Compound	Space group	System	Functional	Volume [Å³/atom]	experiment
CaAg2Se2	P-3m1, trigonal	-	PET-OMAD-S (machine-learned potential)	22.2	-
LaMg4Ge3	P4/mmm, tetragonal	-	vdW-DF-C09	22.0	-
Ta3ZrW2	P4/mmm, tetragonal	uniaxial strain ε = +3% along [001]	vdW-DF3-opt1	17.9	-
MgCd2O3	P-3m1, trigonal	(0001) plane strained biaxially by +0.75%	GGA-PBEsol	11.9	-
Ge2Si3C2	R3m, rhombohedral	pressurized to 4 GPa	MACE-MPA-0 (machine-learned potential)	14.5	-
MnCo4Pd	P2/m, monoclinic	-	r²SCAN	12.2	-
PbCdSn2Te2Se2	Pmmm, orthorhombic	-	r²SCAN	29.4	-
NaInRuH6	P312, trigonal	-	MACE-MPA-0 (machine-learned potential)	11.3	-
CuBiTe	Pmn21, orthorhombic	-	HSE	25.5	-
NbCu3	P4/mmm	-	SG4	13.0	-
LiAuH2	R-3m	-	r²SCAN	10.7	-
Zn2SnTe2Se2	P2	-	N12	28.5	-
tungsten trioxide	P-421m, tetragonal	-	r2SCAN+rVV10	13.8	WO3 (P21/c): volume 13.22 Å³/atom (diffraction)
In4GaP3Sb2	R3m, rhombohedral	-	SOGGA	27.5	-
CaNb2Ir2	I4/mmm	-	GGA-PBEsol	20.2	-
YGaCu2Te4	P2/m, monoclinic	-	optPBE-vdW	28.1	-
HgZn2CdSSe3	Cm	-0.75% biaxial strain in the (001) plane	GGA-PBEsol	24.2	-
ZrTi2S3H3Br3	Cm, monoclinic	-	PET-OMat-S+D3(BJ) (machine-learned potential)	15.9	-
Ba2Sb	Fm-3m, cubic	-	GGA-PBEsol	44.6	-
Cd2HgS2Se	Imm2	-	Stillinger-Weber (force field)	25.9	-
ordered Ca0.25Sr0.75S	P4/mmm, tetragonal	(100) plane strained biaxially by -1.5%	CHGNet 0.3.0 (machine-learned potential)	26.5	-
BeHg3TeS3	R3m, rhombohedral	-	HSE	24.7	-
SrLuPt2Ga2	P-3m1, trigonal	-	r²SCAN	21.4	-
PtTe5	Cmmm, orthorhombic	pressurized to 4.5 GPa	optB88-vdW	27.8	-